DFT results

crystal & symmetry & case & method & remark & volume per atom [A^3/atom] & lab value \\
\hline
IrNiCu & I4mm & - & PET-OMat-S (machine-learned potential) & - & 12.5 & - \\
MnPd5 & P-62m & - & PET-OMat-S (machine-learned potential) & not the ground state & 15.2 & - \\
Ru2Ni & P-62m & - & MACE-MPA-0 (machine-learned potential) & - & 13.0 & - \\
La3YCo4 & Imm2 & - & DFT (r2SCAN) & - & 22.6 & - \\
TaCrC & P3m1 & - & DFT-PBEsol & - & 11.6 & - \\
FeCu3 & P4/mmm & - & EAM (force field) & doubtful & 11.9 & - \\
Co2HfSi2 & I4/mmm & 4 GPa & DFT-PBEsol & - & 12.7 & - \\
Sr2SiF8 & C2/m & +1% axial strain in the [001] direction & DFT (r2SCAN) & - & 14.2 & - \\
cubic ScN & - & (110) biaxial strain, ε = +1.5% & optB88-vdW & - & 11.7 & unstrained ScN (Fm-3m): volume 11.46 Å³/atom (diffraction) \\
ZrTiZn4 & F-43m & (001) biaxial strain, ε = +0.75% & DFT-PBEsol & - & 15.4 & - \\
AgCuAsO4 & I-4 & - & HISS & doubtful: it relaxed to a cell whose proportions differ from the given one's by over 8% & 14.3 & - \\
Nb3Co2Cu & P-3m1 & -2% axial strain in the [11-20] direction & r2SCAN+rVV10 & - & 14.0 & - \\
beta-ErH2 & Fm-3m & - & DFT-PBEsol & - & 11.4 & volume 11.20 Å³/atom (diffraction) \\
zircon-type HfSiO4 & - & - & BEEF-vdW & - & 11.0 & volume 10.73 Å³/atom (diffraction) \\
GaAsS3Se & P1 & - & PET-OMAD-S (machine-learned potential) & - & 23.8 & - \\
VSe2 & R-3m & - & rVV10 & - & 21.2 & - \\